B33 HfNi (Cmcm): calculated and measured properties

Formation energy. Experiment gives -96.6 kJ/mol, or -0.5006 eV/atom (formation enthalpy, 298 K, direct synthesis calorimetry) and -96.7 kJ/mol, or -0.501 eV per atom (formation enthalpy, by direct synthesis calorimetry). Calculations give -0.528 eV/atom with DFT (PBEsol), -0.537 eV/atom with SevenNet-l3i5 (machine-learned potential), -0.526 eV/atom with PET-OMat-S (machine-learned potential), -0.5 eV/atom with DFT (r2SCAN), -0.518 eV/atom with DFT (PBE), -0.501 eV/atom with r2SCAN+rVV10 and -0.527 eV/atom with SevenNet-0 (machine-learned potential).